First-principles data

- GeSi7 (I-42m): DFT (r2SCAN) lattice constant a 5.465 Å, lattice constant c 10.93 Å, density 2.739 g/cm³, mean distance to the nearest neighbour 2.359 Å
- Ruddlesden-Popper Ba2ZrO4 (I4/mmm), at 6 GPa: DFT (r2SCAN) lattice constant a 4.134 Å, lattice constant c 13.26 Å, density 6.301 g/cm³, mean distance to the nearest neighbour 2.219 Å, shortest distance from Zr to its first shell of neighbours 2.067 Å, longest distance from Zr to its first shell of neighbours 2.106 Å [experimental value: Ba2ZrO4 (I4/mmm) at ambient pressure: a = 4.205, c = 13.587 Å (diffraction)]
- CaAgP (P63/mmc): DFT (r2SCAN) lattice constant a 4.323 Å, lattice constant c 7.727 Å, density 4.752 g/cm³, mean distance to the nearest neighbour 2.716 Å, mean distance from Ag to its 3 nearest neighbours 2.496 Å
- aluminum monoxycarbide (P-4m2), -2% biaxial strain in the (001) plane: DFT (r2SCAN) lattice constant a 3.207 Å, lattice constant c 4.247 Å, density 3.116 g/cm³, mean distance to the nearest neighbour 1.910 Å, shortest distance from O to its first shell of neighbours 1.952 Å, longest distance from O to its first shell of neighbours 1.952 Å [experimental value: unstrained Al2CO (wurtzite type, P63mc): density = 3.09 g/cm³ (X-ray density, x-ray diffraction)]
- stannite Cu2CdSnTe4: DFT (r2SCAN) lattice constant a 6.254 Å, lattice constant c 12.37 Å, density 5.962 g/cm³, mean distance to the nearest neighbour 2.644 Å, mean distance from Te to its 4 nearest neighbours 2.704 Å [experimental value: a = 6.198, c = 12.256 Å (stannite, 300 K), density = 6.127 g/cm³ (stannite, 300 K, X-ray)]
- chalcopyrite CdGeP2 (I-42d), -1% biaxial strain in the (110) plane: hybrid DFT (HSE06) lattice constant a 5.754 Å, lattice constant c 10.73 Å, density 4.618 g/cm³, mean distance to the nearest neighbour 2.380 Å, shortest distance from Ge to its first shell of neighbours 2.323 Å, longest distance from Ge to its first shell of neighbours 2.331 Å [experimental value: unstrained CdGeP2 (I-42d): a = 5.74 Å, density = 4.66 g/cm³ (298 K, X-ray)]
- Rh4Au (I4/m): DFT (r2SCAN) lattice constant a 6.116 Å, lattice constant c 3.860 Å, density 14.00 g/cm³, mean distance to the nearest neighbour 2.665 Å, mean distance from Au to its 12 nearest neighbours 2.748 Å
- K2CN2 (C2/m): DFT (r2SCAN) lattice constant a 5.781 Å, lattice constant b 5.687 Å, lattice constant c 5.743 Å, density 2.193 g/cm³, mean distance to the nearest neighbour 1.853 Å, mean distance from C to its 2 nearest neighbours 1.236 Å [experimental value: a = 5.788, b = 5.703, c = 5.786 Å (powder X-ray diffraction, on the paper's own axes)]
- BaAg2S2 (I4/mmm): DFT (PBEsol) lattice constant a 4.029 Å, lattice constant c 13.28 Å, density 6.428 g/cm³, mean distance to the nearest neighbour 2.764 Å
- NiAu2Zn (Fm-3m): DFT (r2SCAN) lattice constant a 6.165 Å, density 14.68 g/cm³, mean distance to the nearest neighbour 2.670 Å
- Sb4Se3 (Pnma), at 0.5 GPa: r²SCAN+D3(BJ) lattice constant a 9.537 Å, lattice constant b 8.537 Å, lattice constant c 10.84 Å, density 5.449 g/cm³, mean distance to the nearest neighbour 2.579 Å, shortest distance from Sb to its first shell of neighbours 2.558 Å
- rhombohedral BTO (R3m), -0.8% biaxial strain in the (11-20) plane: DFT (r2SCAN) lattice constant a 5.651 Å, lattice constant c 6.938 Å, density 6.020 g/cm³, mean distance to the nearest neighbour 2.053 Å, shortest distance from Ti to its first shell of neighbours 1.874 Å, longest distance from Ti to its first shell of neighbours 2.149 Å [experimental value: unstrained BaTiO3 (P4mm): density = 6.017 g/cm³; unstrained BaTiO3 (R3m): a = 5.657, c = 6.957 Å (diffraction)]
- linzhiite (iron disilicide), +1% uniaxial strain along [001]: DFT (r2SCAN) lattice constant a 2.674 Å, lattice constant c 5.159 Å, density 5.044 g/cm³, mean distance to the nearest neighbour 2.353 Å, shortest distance from Fe to its first shell of neighbours 2.353 Å, longest distance from Fe to its first shell of neighbours 2.353 Å [experimental value: unstrained FeSi2 (ferdisilicite (tetragonal), P4/mmm): density = 4.99 g/cm³; unstrained FeSi2 (ζ, tP3, P4/mmm): a = 2.69 Å]
- SrMnGe (P4/nmm): DFT (PBEsol) lattice constant a 3.971 Å, lattice constant c 9.037 Å, density 5.014 g/cm³, mean distance to the nearest neighbour 2.663 Å, shortest distance from Ge to its first shell of neighbours 2.420 Å, longest distance from Ge to its first shell of neighbours 2.420 Å [experimental value: a = 4.398, c = 7.518 Å (diffraction)]
- Au2InAlS2Se2 (C2), -3% biaxial strain in the (010) plane: DFT (r2SCAN) lattice constant a 7.917 Å, density 6.483 g/cm³, mean distance to the nearest neighbour 2.351 Å
- rock-salt BaTe (Fm-3m): DFT (PBEsol) lattice constant a 6.954 Å, density 5.234 g/cm³, mean distance to the nearest neighbour 3.477 Å, shortest distance from Ba to its first shell of neighbours 3.477 Å, longest distance from Ba to its first shell of neighbours 3.477 Å [experimental value: a = 6.99 Å (rock-salt, 298 K), density = 5.13 g/cm³ (298 K)]
- CuAg2SnTe4 (I-42m): DFT (r2SCAN) lattice constant a 6.146 Å, lattice constant c 13.08 Å, density 6.105 g/cm³, mean distance to the nearest neighbour 2.645 Å
- WTiCN (R3m), at 7.5 GPa: DFT (r2SCAN) lattice constant a 3.018 Å, lattice constant c 14.95 Å, density 10.89 g/cm³, mean distance to the nearest neighbour 2.110 Å, mean distance from the W site to its 6 nearest neighbours 2.157 Å
- Y2BiO2 (I4/mmm): DFT (r2SCAN) lattice constant a 3.869 Å, lattice constant c 13.49 Å, density 6.888 g/cm³, mean distance to the nearest neighbour 2.491 Å, shortest distance from Y to its first shell of neighbours 2.225 Å, longest distance from Y to its first shell of neighbours 2.225 Å [experimental value: a = 3.872, c = 13.261 Å (ThCr2Si2 type, polycrystal, nominal O content x = 1.5, excess interstitial O, powder XRD Rietveld)]
- Ba2MgCdZn2Se6 (C2/m), +0.8% biaxial strain in the (010) plane: DFT (r2SCAN) lattice constant a 14.16 Å, lattice constant b 4.135 Å, lattice constant c 10.78 Å, density 5.348 g/cm³, mean distance to the nearest neighbour 2.659 Å, shortest distance from Zn to its first shell of neighbours 2.436 Å
- In3Al2Sb2As3 (R3m), -1% uniaxial strain along [1-100]: DFT (r2SCAN) lattice constant a 4.303 Å, lattice constant c 53.24 Å, density 5.023 g/cm³, mean distance to the nearest neighbour 2.590 Å, shortest distance from Sb to its first shell of neighbours 2.648 Å, longest distance from Sb to its first shell of neighbours 2.833 Å
- InGaN2 (I-42d): DFT (r2SCAN) lattice constant a 4.777 Å, lattice constant c 9.379 Å, density 6.596 g/cm³, mean distance to the nearest neighbour 2.011 Å, shortest distance from Ga to its first shell of neighbours 1.961 Å, longest distance from Ga to its first shell of neighbours 1.961 Å
- AgHg2AlTe4 (I-42m), at 1.5 GPa: hybrid DFT (HSE06) lattice constant a 6.407 Å, lattice constant c 12.46 Å, density 6.794 g/cm³, mean distance to the nearest neighbour 2.682 Å, shortest distance from Hg to its first shell of neighbours 2.808 Å, longest distance from Hg to its first shell of neighbours 2.808 Å
- Ir2Ni (Immm): DFT (r2SCAN) lattice constant a 2.708 Å, lattice constant b 3.694 Å, lattice constant c 7.861 Å, density 18.71 g/cm³, mean distance to the nearest neighbour 2.609 Å